{"compound": "cubic NiRu3", "space_group": "No. 221", "method": "PET-OMat-S (machine-learned potential)", "shear modulus (VRH average) [GPa]": 141.7, "aggregate Young's modulus Y (VRH) [GPa]": 361.5, "maximum phonon frequency at Γ (simulation cell) [cm^-1]": 198.1, "alloy formation energy referenced to the Fm-3m phases of nickel and ruthenium [meV atom⁻¹]": 102.6, "Poisson's ratio (Voigt–Reuss–Hill average)": 0.276, "polycrystalline longitudinal sound velocity [km s⁻¹]": 6.323}
{"compound": "orthorhombic In2Ga3P5", "space_group": "No. 44", "method": "PET-OMAD-S (machine-learned potential)", "shear modulus (VRH average) [GPa]": 37.25, "aggregate Young's modulus Y (VRH) [GPa]": 95.29}
{"compound": "hexagonal SiSbAsO7", "space_group": "No. 173", "method": "SevenNet-0 (machine-learned potential)", "shear modulus (VRH average) [GPa]": 28.89, "aggregate Young's modulus Y (VRH) [GPa]": 74.34, "maximum phonon frequency at Γ (simulation cell) [cm^-1]": 963.2, "Poisson's ratio (Voigt–Reuss–Hill average)": 0.286, "polycrystalline longitudinal sound velocity [km s⁻¹]": 4.990, "aggregate shear-wave velocity VS [km s⁻¹]": 2.730}
{"compound": "Mo4S3Se2Te3", "space_group": "P3m1", "method": "PBE+D3(BJ)", "remark": "doubtful", "shear modulus (VRH average) [GPa]": 36.32, "aggregate Young's modulus Y (VRH) [GPa]": 89.88, "single-crystal elastic constant C11 [GPa]": 160.1, "single-crystal elastic constant C12 [GPa]": 65.12, "single-crystal elastic constant C13 [GPa]": 14.05, "single-crystal elastic constant C33 [GPa]": 70.37}
{"compound": "trigonal HfSiC2", "space_group": "No. 156", "method": "PET-OMat-S (machine-learned potential)", "shear modulus (VRH average) [GPa]": 46.08, "aggregate Young's modulus Y (VRH) [GPa]": 126.4, "single-crystal elastic constant C11 [GPa]": 285.8, "single-crystal elastic constant C12 [GPa]": 96.19, "single-crystal elastic constant C13 [GPa]": 94.63, "single-crystal elastic constant C33 [GPa]": 334.0}
{"compound": "orthorhombic Ta2WMo", "space_group": "No. 71", "method": "SevenNet-0 (machine-learned potential)", "shear modulus (VRH average) [GPa]": 42.98, "aggregate Young's modulus Y (VRH) [GPa]": 121.7, "Poisson's ratio (Voigt–Reuss–Hill average)": 0.416, "polycrystalline longitudinal sound velocity [km s⁻¹]": 4.380, "aggregate shear-wave velocity VS [km s⁻¹]": 1.657, "elastic Debye temperature θD [K]": 217.6}
{"compound": "monoclinic BiSb3Se3Te3", "space_group": "No. 8", "method": "PET-OMAD-S+D3(BJ) (machine-learned potential)", "shear modulus (VRH average) [GPa]": 22.89, "aggregate Young's modulus Y (VRH) [GPa]": 59.12, "Poisson's ratio (Voigt–Reuss–Hill average)": 0.291}
{"compound": "monoclinic Ga2Al5PAs6", "space_group": "No. 8", "method": "GFN1-xTB (tight binding)", "shear modulus (VRH average) [GPa]": 30.14, "aggregate Young's modulus Y (VRH) [GPa]": 78.24, "maximum phonon frequency at Γ (simulation cell) [cm^-1]": 405.6, "Poisson's ratio (Voigt–Reuss–Hill average)": 0.298, "Vickers hardness (empirical model) [GPa]": 4.552, "polycrystalline longitudinal sound velocity [km s⁻¹]": 5.094}
{"compound": "monoclinic Co2Ag2Si3Ge", "space_group": "No. 6", "method": "PET-OMat-S (machine-learned potential)", "shear modulus (VRH average) [GPa]": 39.83, "aggregate Young's modulus Y (VRH) [GPa]": 106.7, "maximum phonon frequency at Γ (simulation cell) [cm^-1]": 361.3}
{"compound": "tetragonal LiSrAl2InP4", "space_group": "No. 111", "method": "PET-OMat-S (machine-learned potential)", "shear modulus (VRH average) [GPa]": 12.64, "aggregate Young's modulus Y (VRH) [GPa]": 35.20, "maximum phonon frequency at Γ (simulation cell) [cm^-1]": 473.4, "Poisson's ratio (Voigt–Reuss–Hill average)": 0.392, "polycrystalline longitudinal sound velocity [km s⁻¹]": 4.890, "aggregate shear-wave velocity VS [km s⁻¹]": 2.061}
{"compound": "trigonal HfNbCN", "space_group": "No. 156", "method": "SevenNet-l3i5 (machine-learned potential)", "shear modulus (VRH average) [GPa]": 133.8, "aggregate Young's modulus Y (VRH) [GPa]": 348.6, "single-crystal elastic constant C11 [GPa]": 470.8, "single-crystal elastic constant C12 [GPa]": 206.2, "single-crystal elastic constant C13 [GPa]": 195.8, "single-crystal elastic constant C33 [GPa]": 521.7}
{"compound": "rhombohedral Sc3InAlN5", "space_group": "No. 160", "method": "MACE-MPA-0+D3(BJ) (machine-learned potential)", "shear modulus (VRH average) [GPa]": 135.4, "aggregate Young's modulus Y (VRH) [GPa]": 335.4, "single-crystal elastic constant C11 [GPa]": 415.8, "single-crystal elastic constant C12 [GPa]": 133.6, "single-crystal elastic constant C13 [GPa]": 103.7, "single-crystal elastic constant C33 [GPa]": 412.7}
{"compound": "Cd3Hg2SeTe4", "space_group": "I-4m2", "method": "PET-OMAD-S+D3(BJ) (machine-learned potential)", "shear modulus (VRH average) [GPa]": 10.80, "aggregate Young's modulus Y (VRH) [GPa]": 30.13, "single-crystal elastic constant C11 [GPa]": 67.13, "single-crystal elastic constant C12 [GPa]": 31.98, "single-crystal elastic constant C13 [GPa]": 43.73, "single-crystal elastic constant C33 [GPa]": 54.34}
{"compound": "monoclinic Cd6Zn3HgSe2Te8", "space_group": "No. 5", "method": "SevenNet-0 (machine-learned potential)", "shear modulus (VRH average) [GPa]": 10.49, "aggregate Young's modulus Y (VRH) [GPa]": 28.69, "maximum phonon frequency at Γ (simulation cell) [cm^-1]": 165.4, "mixing energy relative to Cd3Hg2SeTe4 and Cd3Zn2SeTe4 in the I-4m2 structure [meV atom⁻¹]": 0.603, "Poisson's ratio (Voigt–Reuss–Hill average)": 0.368, "polycrystalline longitudinal sound velocity [km s⁻¹]": 2.978}
{"compound": "AlIn5P6", "space_group": "P31m", "method": "PET-OMAD-S (machine-learned potential)", "shear modulus (VRH average) [GPa]": 31.08, "aggregate Young's modulus Y (VRH) [GPa]": 80.76, "maximum phonon frequency at Γ (simulation cell) [cm^-1]": 403.7, "mixing energy relative to InP and AlP in the P63mc structure [meV atom⁻¹]": 2.469}
{"compound": "cubic CeZr3O8", "space_group": "No. 221", "method": "DFT (PBE)", "shear modulus (VRH average) [GPa]": 92.25, "aggregate Young's modulus Y (VRH) [GPa]": 242.6, "maximum phonon frequency at Γ (simulation cell) [cm^-1]": 644.6, "Poisson's ratio (Voigt–Reuss–Hill average)": 0.315, "polycrystalline longitudinal sound velocity [km s⁻¹]": 7.316, "aggregate shear-wave velocity VS [km s⁻¹]": 3.803}
{"compound": "SnSiO4", "space_group": "C2", "method": "SevenNet-l3i5+D3(BJ) (machine-learned potential)", "shear modulus (VRH average) [GPa]": 11.86, "aggregate Young's modulus Y (VRH) [GPa]": 29.52, "maximum phonon frequency at Γ (simulation cell) [cm^-1]": 1108, "Poisson's ratio (Voigt–Reuss–Hill average)": 0.244, "polycrystalline longitudinal sound velocity [km s⁻¹]": 3.230, "aggregate shear-wave velocity VS [km s⁻¹]": 1.878}
{"compound": "zincblende GaAs", "method": "r²SCAN+D4", "shear modulus (VRH average) [GPa]": 48.30, "aggregate Young's modulus Y (VRH) [GPa]": 119.6, "single-crystal elastic constant C11 [GPa]": 123.6, "single-crystal elastic constant C12 [GPa]": 52.34, "single-crystal elastic constant C44 [GPa]": 59.20, "Poisson's ratio (Voigt–Reuss–Hill average)": 0.238, "experiment": "shear modulus 46.6 GPa, Young's modulus 117 GPa, C11 118.8 GPa (single crystal, 300 K), C12 53.7 GPa (cubic, single crystal), C44 59.8 GPa (300 K), Poisson's ratio 0.24"}
{"compound": "orthorhombic CoPd2Ni", "space_group": "No. 47", "method": "PET-OMat-S (machine-learned potential)", "shear modulus (VRH average) [GPa]": 75.31, "aggregate Young's modulus Y (VRH) [GPa]": 194.9, "Poisson's ratio (Voigt–Reuss–Hill average)": 0.294, "polycrystalline longitudinal sound velocity [km s⁻¹]": 4.986, "aggregate shear-wave velocity VS [km s⁻¹]": 2.693, "elastic Debye temperature θD [K]": 378.5}
{"compound": "orthorhombic Ca3GeS", "space_group": "No. 74", "method": "r2SCAN meta-GGA", "shear modulus (VRH average) [GPa]": 18.09, "aggregate Young's modulus Y (VRH) [GPa]": 47.26, "Poisson's ratio (Voigt–Reuss–Hill average)": 0.306, "polycrystalline longitudinal sound velocity [km s⁻¹]": 4.966, "aggregate shear-wave velocity VS [km s⁻¹]": 2.624, "elastic Debye temperature θD [K]": 286.1}
{"compound": "monoclinic IrPtSi2", "space_group": "No. 11", "method": "PET-OMat-S (machine-learned potential)", "shear modulus (VRH average) [GPa]": 88.14, "aggregate Young's modulus Y (VRH) [GPa]": 230.1, "Poisson's ratio (Voigt–Reuss–Hill average)": 0.305}
{"compound": "Mg2SiSe6S", "space_group": "R3", "method": "PBE+D3(BJ)", "shear modulus (VRH average) [GPa]": 18.91, "aggregate Young's modulus Y (VRH) [GPa]": 46.74, "single-crystal elastic constant C11 [GPa]": 89.15, "single-crystal elastic constant C12 [GPa]": 25.57, "single-crystal elastic constant C13 [GPa]": 11.56}
{"compound": "monoclinic CdHgBeZnS4", "space_group": "No. 8", "method": "PET-OMat-S+D3(BJ) (machine-learned potential)", "shear modulus (VRH average) [GPa]": 22.47, "aggregate Young's modulus Y (VRH) [GPa]": 60.62, "maximum phonon frequency at Γ (simulation cell) [cm^-1]": 576.5, "mixing energy relative to CdHgZn2S4 and CdHgBe2S4 in the P3m1 structure [meV atom⁻¹]": -3.022, "Poisson's ratio (Voigt–Reuss–Hill average)": 0.349, "polycrystalline longitudinal sound velocity [km s⁻¹]": 4.327}
{"compound": "InGa3Al2P2As4", "space_group": "Pm", "method": "GFN1-xTB (tight binding)", "shear modulus (VRH average) [GPa]": 28.99, "aggregate Young's modulus Y (VRH) [GPa]": 75.51, "maximum phonon frequency at Γ (simulation cell) [cm^-1]": 382.5}
{"compound": "YScAlN3", "space_group": "P3m1", "method": "PET-MAD-S 1.6 (machine-learned potential)", "shear modulus (VRH average) [GPa]": 121.5, "aggregate Young's modulus Y (VRH) [GPa]": 300.0, "single-crystal elastic constant C11 [GPa]": 355.9, "single-crystal elastic constant C12 [GPa]": 124.5, "single-crystal elastic constant C13 [GPa]": 78.60, "single-crystal elastic constant C33 [GPa]": 422.7}
{"compound": "InBGaAl2P5", "space_group": "R3m", "method": "PET-MAD-S 1.6 (machine-learned potential)", "shear modulus (VRH average) [GPa]": 48.36, "aggregate Young's modulus Y (VRH) [GPa]": 121.9, "single-crystal elastic constant C11 [GPa]": 146.1, "single-crystal elastic constant C12 [GPa]": 52.41, "single-crystal elastic constant C13 [GPa]": 42.78, "single-crystal elastic constant C33 [GPa]": 198.7}
{"compound": "monoclinic Al3Ga3As2P4", "space_group": "No. 8", "method": "PET-MAD-S 1.6 (machine-learned potential)", "shear modulus (VRH average) [GPa]": 44.99, "aggregate Young's modulus Y (VRH) [GPa]": 112.3, "maximum phonon frequency at Γ (simulation cell) [cm^-1]": 430.8, "mixing energy relative to AlGaAs2 and AlGaP2 in the Cm structure [meV atom⁻¹]": 3.728}
{"compound": "monoclinic InAlBN3", "space_group": "No. 8", "method": "DFT (PBEsol)", "shear modulus (VRH average) [GPa]": 67.59, "aggregate Young's modulus Y (VRH) [GPa]": 178.0}
{"compound": "orthorhombic CdZnPbO4", "space_group": "No. 51", "method": "MACE-MPA-0+D3(BJ) (machine-learned potential)", "shear modulus (VRH average) [GPa]": 37.58, "aggregate Young's modulus Y (VRH) [GPa]": 102.2, "Poisson's ratio (Voigt–Reuss–Hill average)": 0.360, "polycrystalline longitudinal sound velocity [km s⁻¹]": 4.720, "aggregate shear-wave velocity VS [km s⁻¹]": 2.207, "elastic Debye temperature θD [K]": 308.4}
{"compound": "rhombohedral TiBiAlRuO6", "space_group": "No. 146", "method": "MACE-MPA-0 (machine-learned potential)", "shear modulus (VRH average) [GPa]": 41.26, "aggregate Young's modulus Y (VRH) [GPa]": 114.2, "single-crystal elastic constant C11 [GPa]": 241.8, "single-crystal elastic constant C12 [GPa]": 143.3, "single-crystal elastic constant C13 [GPa]": 132.6, "single-crystal elastic constant C33 [GPa]": 194.2}
{"compound": "trigonal BaSr2Sn3O9", "space_group": "No. 164", "method": "rigid-ion Morse (force field)", "shear modulus (VRH average) [GPa]": 92.13, "aggregate Young's modulus Y (VRH) [GPa]": 230.6, "maximum phonon frequency at Γ (simulation cell) [cm^-1]": 828.9}
{"compound": "monoclinic Al2InB3SbAs5", "space_group": "No. 8", "method": "PET-OMat-S (machine-learned potential)", "shear modulus (VRH average) [GPa]": 47.12, "aggregate Young's modulus Y (VRH) [GPa]": 117.0, "maximum phonon frequency at Γ (simulation cell) [cm^-1]": 596.9, "mixing energy relative to Al2InB3Sb6 and Al2InB3As6 in the Cm structure [meV atom⁻¹]": -37.05, "Poisson's ratio (Voigt–Reuss–Hill average)": 0.241, "Vickers hardness (empirical model) [GPa]": 7.115}